Formula; Symmetry; System; Functional; Remark; Result; lab value
V2CB; P4/mmm; -; RPBE; -; "mean density of states in a window of roughly ±0.2 eV centred on E_F 0.458 states/eV per atom; average Fermi velocity 3.729 10⁵ m/s"; -
MgRuP2; R3m; under an applied pressure of 1 GPa; PBE; -; "mean density of states in a window of roughly ±0.2 eV centred on E_F 0.862 states/eV per atom; average Fermi velocity 3.395 10⁵ m/s"; -
SnSi2O6; C222; -; LDA; -; cell volume per atom 15.7 Å³/atom; -
Li2SiO3; Cmc21; -2.4% biaxial strain in the (100) plane; LDA; -; "wavenumber of the lowest-lying optical phonon at the Brillouin zone centre (negative if imaginary) 215.1 cm-1; one-third of the trace of the high-frequency dielectric tensor 2.766; directionally averaged long-wavelength refractive index 1.663"; unstrained Li2SiO3 (Cmc21): refractive index = 1.591 (at 589 nm, middle principal value)
V2O5; C2/m; -; PBE0; -; computed electronic band gap 3.05 eV; V2O5 (Pmmn): band gap = 2.4 eV
hcp Ag; -; uniaxial [0001] strain of -1%; PBE; -; computed electronic band gap 0.00 eV; unstrained Ag (Fm-3m): band gap = 0 eV (a metal, no gap)
InBN2; P3m1; -; PET-OMAD-S (machine-learned potential); -; wavenumber of the lowest-lying optical phonon at the Brillouin zone centre (negative if imaginary) 190.2 cm-1; -
Pb2TiSnO6; Pmm2; under an applied pressure of 6 GPa; PBEsol; -; "longest Sn–X distance (X = first-shell neighbor) 2.070 Å; relative change in volume ΔV/V_0 -4.279 %"; -
EuGaAl3; I-4m2; -1% biaxial strain in the (001) plane; PBEsol; -; "largest local magnetic moment (spin contribution) 6.543 Bohr magnetons; E(ε) − E(0) 1.255 meV atom⁻¹; average in-plane stress (σ_xx + σ_yy)/2 (tensile > 0) -0.834 GPa"; -
L21 Rh2FeSn; -; -; PBEsol; -; "mean density of states in a window of roughly ±0.2 eV centred on E_F 1.398 states/eV per atom; average Fermi velocity 1.864 10⁵ m/s; spin polarisation near the Fermi level -68.27 %; largest local magnetic moment (spin contribution) 3.124 Bohr magnetons"; -
HfSiO4; I41/amd; -; r2SCAN; -; computed E_g^dir 6.369 eV; -
InBAsSb; R3m; under an applied pressure of 3 GPa; PBEsol; -; computed electronic band gap 0.00 eV; -
AgAlSn2O6; P4/mmm; -; MACE-MPA-0 (machine-learned potential); -; wavenumber of the lowest-lying optical phonon at the Brillouin zone centre (negative if imaginary) -349.4 cm-1; -
GaBP2; P-6m2; -; rev-vdW-DF2; -; "cell parameter a 3.619 Å; cell length c 7.279 Å; density 2.866 g cm⁻³; mean nearest-neighbor separation 2.089 Å"; -
ReSeTe; P-6m2; -; PBE; -; "mean density of states in a window of roughly ±0.2 eV centred on E_F 0.858 states/eV per atom; spin polarisation near the Fermi level 11.82 %; largest local magnetic moment (spin contribution) 0.487 Bohr magnetons"; -
FeCoB2; Pmc21; -3.6% biaxial strain in the (001) plane; WC; -; computed electronic band gap 0.00 eV; -
ScGaN2; R-3m; (0001) plane strained biaxially by +1%; PBEsol; without LO-TO splitting; ω_max(Γ) 626 cm-1; -
LiAgCO3; P21/c; P21 ordered phase, 83% dissimilar pairs; HSE06@PBE; -; computed electronic band gap 3.48 eV; -
Sn3SSe5; -; 2D slab, +1% in-plane biaxial strain; PET-OMAD-S (machine-learned potential); -; "E(ε) − E(0) 1.959 meV atom⁻¹; average in-plane stress σ_2D (+ tensile, − compressive) 0.740 N/m"; -
wurtzite GaAs; P63mc; at 2 GPa; GW (G0W0 from PBEsol); -; computed E_g^dir 1.337 eV; GaAs (cubic, F-43m) at ambient pressure: band gap = 1.4 eV (298 K)
SnO; -; 2D slab, +4% in-plane biaxial strain; LDA; -; "E(ε) − E(0) 27.07 meV atom⁻¹; average in-plane stress σ_2D (+ tensile, − compressive) 2.792 N/m"; -
fluorite-type PtAl2; Fm-3m; +2% biaxial strain in the (001) plane; MACE-MPA-0 (machine-learned potential); -; cell volume per atom 17.7 Å³/atom; unstrained PtAl2 (Fm-3m): volume = 17.20 Å³/atom (diffraction)
In2AlAs3; I-4m2; (110) plane strained biaxially by -1.2%; r2SCAN; -; cell volume per atom 26.1 Å³/atom; -
Sn5GeSi10; P2; (100) plane strained biaxially by -1%; PET-MAD-S 1.6 (machine-learned potential); -; cell volume per atom 24.2 Å³/atom; -